Gd2MoO6 (C2/c): calculated and measured properties

Band gap: calculated: r2SCAN+U+rVV10 2.43 eV; r2SCAN+U 2.49 eV; r2SCANh 3.30 eV; HSE06 3.46 eV; r2SCAN+rVV10 2.35 eV; r2SCAN 2.42 eV | experiment: 3.28 eV (powder, absorption edge from reflection spectrum)